Ge3MoO6 (C2/c) was studied in DFT-HSE06, where its theoretical minimum direct band gap equals 2.78 eV.

MgCd3Te4 (I-42m) was studied in DFT-HSE06, where its theoretical minimum direct band gap equals 1.95 eV.

BaCrO4 (Pnma) was studied in DFT-HSE06, where its theoretical minimum direct band gap equals 4.41 eV. When it is measured, the band gap is 2.6 eV.

BiSbSeBr (R-3m, #166) was studied in DFT-HSE06, where its theoretical minimum direct band gap equals 0.56 eV.

Within r2SCAN+rVV10, ordered Bi2Se1.5S1.5 (R3m, #160) is found to have a theoretical minimum direct band gap of 0.64 eV.

Na5YO4 (Immm) was studied in DFT-HSE06, where its theoretical minimum direct band gap equals 3.54 eV, its volumetric mass density equals 3.12 g/cm3 and its E_hull (compound itself excluded from the hull) equals 55 meV atom⁻¹.

Within DFT-HSE06, MgBeGe2As4 (I-42m, #121) is found to have a theoretical minimum direct band gap of 0.55 eV, a theoretical electronic band gap E_g with SOC included of 0.33 eV, a volumetric mass density of 4.50 g/cm3 and an E_hull (compound itself excluded from the hull) of 57 meV atom⁻¹.

Within DFT-HSE06, AgHg2GaS4 (Pmn21, #31) is found to have a theoretical minimum direct band gap of 1.28 eV, a volumetric mass density of 6.15 g/cm3 and an E_hull (compound itself excluded from the hull) of 1 meV atom⁻¹.

Within DFT-HSE06, Dy2TeS2 (Immm, #71) (remark: 4f levels left out) is found to have a theoretical minimum direct band gap of 2.97 eV.

CaTi(BO3)2 (R-3, #148) was studied in DFT-HSE06, where its theoretical minimum direct band gap equals 4.91 eV.

CuIn3P2S2 (P-4m2) was studied in DFT-HSE06, where its theoretical minimum direct band gap equals 1.08 eV, its volumetric mass density equals 4.70 g/cm3 and its E_hull (compound itself excluded from the hull) equals 13 meV atom⁻¹.

Within B3LYP, chalcopyrite silver aluminum telluride is found to have a theoretical minimum direct band gap of 2.21 eV, a theoretical electronic band gap E_g with SOC included of 1.99 eV, a volumetric mass density of 4.99 g/cm3 and an E_hull (compound itself excluded from the hull) of -58 meV atom⁻¹. In the lab, it shows a band gap of 2.27 eV (300 K, room-temperature measurement quoted from Tell et al.) and a band gap of 2.27 eV.

Within DFT-HSE06, Cu2SnO3 (Cmc21, #36) is found to have a theoretical minimum direct band gap of 1.01 eV and a theoretical electronic band gap E_g with SOC included of 0.84 eV.

Within HSE06+D3, Sb2Se3 (antimony selenide) (Pnma, #62) is found to have a theoretical minimum direct band gap of 1.36 eV, a volumetric mass density of 6.22 g/cm3 and an E_hull (compound itself excluded from the hull) of -53 meV atom⁻¹. When it is measured, the smallest direct gap is 1.17 eV (orthorhombic, 298 K) and the density is 5.81 g/cm³ (orthorhombic, 298 K).

Al2Te2O5(TeO3)2 (P1, #1) was studied in DFT-HSE06, where its theoretical minimum direct band gap equals 5.10 eV, its theoretical electronic band gap E_g with SOC included equals 4.91 eV, its volumetric mass density equals 3.89 g/cm3 and its E_hull (compound itself excluded from the hull) equals 25 meV atom⁻¹.

Within DFT-HSE06, SrC2O2N2 (R3c) is found to have a theoretical minimum direct band gap of 5.40 eV and a theoretical electronic band gap E_g with SOC included of 5.38 eV.

Tl3MnO4 (P63, #173) was studied in DFT-HSE06, where its theoretical minimum direct band gap equals 2.72 eV and its theoretical electronic band gap E_g with SOC included equals 2.66 eV.

CuAl2PSe2 (I-4m2, #119) was studied in DFT-HSE06, where its theoretical minimum direct band gap equals 2.08 eV, its volumetric mass density equals 3.96 g/cm3 and its E_hull (compound itself excluded from the hull) equals 11 meV atom⁻¹.

Within DFT-r2SCAN, ThTa2O7 (C2/m, #12) is found to have a theoretical minimum direct band gap of 3.22 eV.

GeSi2S6 (C2/c) was studied in DFT-HSE06, where its theoretical minimum direct band gap equals 2.80 eV.

Mg2SeS (Pna21) was studied in DFT-HSE06, where its theoretical minimum direct band gap equals 4.00 eV, its volumetric mass density equals 2.71 g/cm3 and its E_hull (compound itself excluded from the hull) equals 10 meV atom⁻¹.

Within r2SCAN+U, In2V2O7 (I41md, #109) is found to have a theoretical minimum direct band gap of 1.12 eV and a theoretical electronic band gap E_g with SOC included of 0.72 eV.

Within DFT-HSE06, Ca3SnF2 (Pnma, #62) is found to have a theoretical minimum direct band gap of 1.45 eV.

Pb2PtO6 (Pnnm) was studied in DFT-HSE06, where its theoretical minimum direct band gap equals 1.17 eV.

Within DFT-HSE06, BaCrReO6 (P312, #149) is found to have a theoretical minimum direct band gap of 2.47 eV and a theoretical electronic band gap E_g with SOC included of 2.35 eV.

Zn2VO4 (P4122, #91) was studied in r2SCAN+rVV10, where its theoretical minimum direct band gap equals 0.44 eV.

LiRhTiO4 (Imma, #74) was studied in DFT-HSE06, where its theoretical minimum direct band gap equals 2.81 eV, its theoretical electronic band gap E_g with SOC included equals 2.80 eV, its volumetric mass density equals 5.00 g/cm3 and its E_hull (compound itself excluded from the hull) equals -30 meV atom⁻¹. Measurements on LiRhTiO4 (spinel, Fd-3m) find a density of 4.94 g/cm³ (X-ray).

Within DFT-HSE06, Ba4PdO6 (R-3c) is found to have a theoretical minimum direct band gap of 2.90 eV.

Cd3Te2S (Cc, #9) was studied in DFT-HSE06, where its theoretical minimum direct band gap equals 1.49 eV, its volumetric mass density equals 5.45 g/cm3 and its E_hull (compound itself excluded from the hull) equals 22 meV atom⁻¹.

Within DFT-HSE06, PbFCl-type NdSeF (remark: 4f levels left out) is found to have a theoretical minimum direct band gap of 1.75 eV.

Within DFT-r2SCAN, schiavinatoite (NbBO4) is found to have a theoretical minimum direct band gap of 3.13 eV.

Within DFT-HSE06, La2OSe2 (P21/c, #14) is found to have a theoretical minimum direct band gap of 3.01 eV.